InGaAlAs3 [P3m1] was studied in PBE, where its calculated density equals 4.718 g/cm3, its average nearest-neighbour interatomic distance equals 2.518 Å, its a equals 4.153 Å, its unit-cell parameter c equals 20.56 Å and its average distance from the As site to its 4 nearest neighbors equals 2.554 Å.
GeSnO3 [Pm-3m] was studied in PBEsol, where its calculated density equals 6.166 g/cm3, its average nearest-neighbour interatomic distance equals 2.171 Å, its a equals 4.009 Å and its average distance from the Ge site to its 12 nearest neighbors equals 2.835 Å.
Zn5Se2Te3 [Cm] was studied in PBE, where its calculated density equals 5.328 g/cm3, its average nearest-neighbour interatomic distance equals 2.545 Å, its a equals 14.08 Å, its unit cell dimension b equals 4.253 Å, its unit-cell parameter c equals 10.39 Å and its angle β between the conventional lattice vectors a and c equals 119.7 deg.
LaGa3 [Pm-3m] was studied in PBEsol, where its calculated density equals 6.810 g/cm3, its average nearest-neighbour interatomic distance equals 3.107 Å, its a equals 4.395 Å and its average distance from the Ga site to its 12 nearest neighbors equals 3.107 Å.
SnW3O8 [R-3] was studied in PBEsol, where its calculated density equals 9.609 g/cm3, its average nearest-neighbour interatomic distance equals 2.008 Å, its a equals 7.374 Å, its unit-cell parameter c equals 8.788 Å and its average distance from the W site to its 6 nearest neighbors equals 1.995 Å.
ScSn2TaO6 [Pmm2] was studied in PBE, where its calculated density equals 6.437 g/cm3, its average nearest-neighbour interatomic distance equals 2.009 Å, its a equals 3.942 Å, its unit cell dimension b equals 8.022 Å and its average distance from the Sn site to its 6 nearest neighbors equals 2.551 Å.
Within PBE+D3(BJ), HgBiO2 [R-3m] is found to have a calculated density of 9.358 g/cm3, an average nearest-neighbour interatomic distance of 2.298 Å, an a of 3.609 Å, a unit-cell parameter c of 20.84 Å and a minimum distance from Bi to any other atom of 2.411 Å.
Experiment gives Nb (Im-3m) a density of 8.57 g/cm³ (cubic, 298 K) and a = 3.3 Å (293 K, X-ray diffraction). Within PBEsol, Nb is found to have a calculated density of 8.850 g/cm3, an average nearest-neighbour interatomic distance of 2.829 Å, an a of 3.267 Å and a minimum distance from Nb to any other atom of 2.829 Å.
Measurements on CoBr2 (hexagonal, P-3m1) find a density of 4.91 g/cm³ (298 K). Within rev-vdW-DF2, CdI2-type CoBr2 (magnetic moments reversed on every other (10-10) plane) is found to have a calculated density of 5.190 g/cm3 and an average nearest-neighbour interatomic distance of 2.542 Å.
SiC7 [P-43m] (+1.6% biaxial strain in the (001) plane) was studied in PBE, where its calculated density equals 3.279 g/cm3, its average nearest-neighbour interatomic distance equals 1.645 Å, its minimum distance from C to its nearest neighbors equals 1.624 Å, its maximum first-shell bond length around carbon equals 1.777 Å and its perpendicular strain ε⊥ along the (001) normal equals -0.634 %.
When unstrained Ge3N4 (γ, spinel, Fd-3m) is measured, the density is 6.57 g/cm³. Within PBEsol, γ-Ge3N4 [Fd-3m] (-1.5% biaxial strain in the (001) plane) is found to have a calculated density of 6.638 g/cm3, an average nearest-neighbour interatomic distance of 1.910 Å, a minimum distance from N to its nearest neighbors of 1.885 Å, a maximum first-shell bond length around nitrogen of 2.007 Å and a perpendicular strain ε⊥ along the (001) normal of 1.298 %.
Within r2SCAN, Li3Zn2 [R-3m] is found to have a calculated density of 3.402 g/cm3, an average nearest-neighbour interatomic distance of 2.609 Å, an a of 4.340 Å and an average distance from the Zn site to its 14 nearest neighbors of 2.845 Å.
Within r2SCAN, GeC [P-6m2] is found to have a calculated density of 6.332 g/cm3, an average nearest-neighbour interatomic distance of 2.236 Å, an a of 3.048 Å, a unit-cell parameter c of 2.758 Å and a minimum distance from Ge to any other atom of 2.236 Å.
Within PBE, LaLuTi2O6 [P4/mmm] is found to have a calculated density of 7.039 g/cm3, an average nearest-neighbour interatomic distance of 2.111 Å, an a of 5.536 Å, a unit-cell parameter c of 3.892 Å and an average distance from the Ti site to its 6 nearest neighbors of 1.954 Å.
In5ScN6 [P31m] was studied in r2SCAN, where its calculated density equals 6.300 g/cm3, its average nearest-neighbour interatomic distance equals 2.139 Å, its a equals 6.139 Å, its unit-cell parameter c equals 5.679 Å and its average distance from the Sc site to its 4 nearest neighbors equals 2.107 Å.
When NaInTe2 (I4/mcm) is measured, a = 8.33, c = 7.27 Å. NaInTe2 [I4/mcm] was studied in r2SCAN, where its calculated density equals 5.138 g/cm3, its average nearest-neighbour interatomic distance equals 3.010 Å, its a equals 8.371 Å, its unit-cell parameter c equals 7.251 Å and its average distance from the Na site to its 10 nearest neighbors equals 3.572 Å.